When Nb3MoO8 (Cmmm) is calculated with r²SCAN, the volume per atom is 12 Å^3/atom.
When Hf2FeKO6 (Amm2, No. 38) is calculated with SevenNet-l3i5 (machine-learned potential), the volume per atom is 14 Å^3/atom.
When MgCdZn2S4 (P3m1) (+1.5% biaxial strain in the (0001) plane) is calculated with GGA-PBEsol, the orientationally averaged effective hole mass (harmonic average) is 0.500 m0, the E_strain is 3.331 meV atom⁻¹ and the half-trace of the in-plane stress tensor (compression negative) is 1.657 GPa.
When ZnSnS2 (Pm, No. 6) is calculated with rVV10 (remark: without LO-TO splitting), the highest-frequency Γ mode without LO–TO splitting is 299 cm⁻¹.
We ran HSE06@PBE on Rb3CsSe6 (Cm, No. 8) ((001) plane strained biaxially by -1.5%) and found that its calculated energy gap is 1.3 eV.
We ran SevenNet-0 (machine-learned potential) on TlInBi2 (P4/mmm) and found that its ΔH_f is 0.0 eV/atom.
When SnMn3N (R-3m, No. 166) ((0001) plane strained biaxially by +1%) is calculated with GGA-PBE, the unit-cell parameter a is 5.619 angstrom, the c-axis length is 7.044 angstrom, the density ρ is 7.696 g/cm3, the average nearest-neighbor distance is 2.164 angstrom, the smallest first-neighbour distance of tin is 2.810 angstrom and the distance from tin to the furthest atom in its first coordination sphere is 2.854 angstrom.
When chalcopyrite MgSiN2 (I-42d) (-3.6% biaxial strain in the (001) plane, other dimensions held) is calculated with r²SCAN, the E_strain is 40.45 meV atom⁻¹ and the half-trace of the in-plane stress tensor (compression negative) is -18.09 GPa.
When W2Mo2S5Se3 (Pm) is calculated with HSE06@PBE, the calculated lowest direct bandgap is 1.713 eV.
When VNb2Si6 (C222, No. 21) is calculated with PET-OMat-S (machine-learned potential), the ΔH_f is -0.5 eV/atom.
We ran HSE on an isolated sheet of Ge2SSe (keeping the Sn2SSe lattice) and found that its CBM depth below vacuum is 3.6 eV.
When Ni2Cu2N (P4/mmm) (+1.6% uniaxial strain along [110]) is calculated with r2SCAN+rVV10, the net magnetic moment μ is 0.1 Bohr magnetons per atom.
We ran GGA-PBE on Ti2ZrGeO8 (P-1, No. 2) and found that its calculated energy gap is 1.4 eV.
We ran SevenNet-0 (machine-learned potential) on Ti2TaVSi4 (Pmm2) (remark: doubtful: it relaxed to a cell whose proportions differ from the given one's by over 8%) and found that its Hill shear modulus is 46.10 GPa and its aggregate Young's modulus Y (VRH) is 126.8 GPa.
When CuAu-type GaInAs2 is calculated with GGA-PBE, the density ρ is 5.213 g/cm3, the average nearest-neighbor distance is 2.556 angstrom, the unit-cell parameter a is 4.216 angstrom, the c-axis length is 5.993 angstrom and the minimum nearest-neighbour distance for Ga is 2.525 angstrom.
When AlInSb2 (Cm, No. 8) ((010) plane strained biaxially by -0.75%) is calculated with optB88-vdW, the average electron effective mass is 0.05 m0.
When Tl (P63/mmc) is calculated with GGA-PBEsol, the volume per atom is 28 Å^3/atom. Experimentally, it has a volume of 28.04 Å³/atom (5 K, diffraction).
We ran MACE-MPA-0 (machine-learned potential) on HgLu (Pm-3m, No. 221) (keeping the LuAu lattice) and found that its Hill shear modulus is 34.04 GPa, its aggregate Young's modulus Y (VRH) is 92.11 GPa, its c11 is 123.4 GPa, its c12 is 94.96 GPa, its c44 is 60.28 GPa and its Poisson's ratio from the Hill-averaged bulk and shear moduli is 0.353.
When Pt2Ge (P6_3/mmc, No. 194) (keeping the Ni2Ge lattice) is calculated with GGA-PBEsol, the average nearest-neighbor distance is 2.367 angstrom and the average distance from the Pt site to its first coordination shell is 2.561 angstrom.
We ran PBE+D3(BJ) on GaIn3Se4 (P3m1, No. 156) ([0001] axis strained uniaxially by -0.5%) and found that its unit-cell parameter a is 3.965 angstrom, its c-axis length is 16.52 angstrom, its density ρ is 5.390 g/cm3, its average nearest-neighbor distance is 2.616 angstrom, its smallest first-neighbour distance of gallium is 2.539 angstrom and its distance from gallium to the furthest atom in its first coordination sphere is 2.625 angstrom.
We ran r²SCAN on NiLi2Na3O4 (Pmn2_1, No. 31) and found that its highest spin magnetic moment among all atomic sites is 1.870 μ_B.
When AgScO2 (R3m, No. 160) is calculated with DFT-LDA, the average electron effective mass is 0.46 m0.
We ran GGA-PBE on NaInO (P4/mmm, No. 123) and found that its DOS near E_F (about ±0.4 eV) is 0.228 states/eV per atom.
When Ge2SiN4 (Pm, No. 6) ((001) plane strained biaxially by +1%) is calculated with HSE06@PBE, the calculated lowest direct bandgap is 4.290 eV.
When tetragonal perovskite barium titanium oxide (-4.5% [001] uniaxial strain, lateral dimensions fixed) is calculated with GGA-PBEsol, the average electron effective mass is 0.60 m0. Experiment gives unstrained BaTiO3 (P4mm) an electron mass of 6.5 m_e.
When AuBiF4 (Cmmm) is calculated with rev-vdW-DF2, the calculated energy gap is 0.4 eV.
When SnGe7S2Se6 (Pm) (-1.6% biaxial strain in the (001) plane) is calculated with rev-vdW-DF2, the unit-cell parameter a is 4.285 angstrom, the b lattice parameter is 3.824 angstrom, the c-axis length is 22.26 angstrom, the density ρ is 5.305 g/cm3, the average nearest-neighbor distance is 2.552 angstrom and the smallest first-neighbour distance of tin is 2.668 angstrom.
When Al2CuPd4Li (R-3m, No. 166) (keeping the LiPd4AgAl2 lattice) is calculated with GGA-PBE, the DOS near E_F (about ±0.2 eV) is 0.423 states/eV per atom.
We ran PW91 on wurtzite SiGe (P6_3mc, No. 186) and found that its calculated lowest direct bandgap is 0.394 eV.
We ran LAK on Ge8SSe7 (Pm, No. 6) ((001) plane strained biaxially by +3%) and found that its calculated lowest direct bandgap is 1.456 eV.
We ran GGA-PBE on MoWN2 (Pmm2, No. 25) and found that its DOS near E_F (about ±0.2 eV) is 0.532 states/eV per atom, its mean Fermi speed is 5.361 10⁵ m/s, its Hill shear modulus is 132.3 GPa and its aggregate Young's modulus Y (VRH) is 353.1 GPa.
When Ti2ZrN3 (I4/mmm, No. 139) ((001) plane strained biaxially by -2%) is calculated with LDA (VWN), the calculated energy gap is 0.0 eV.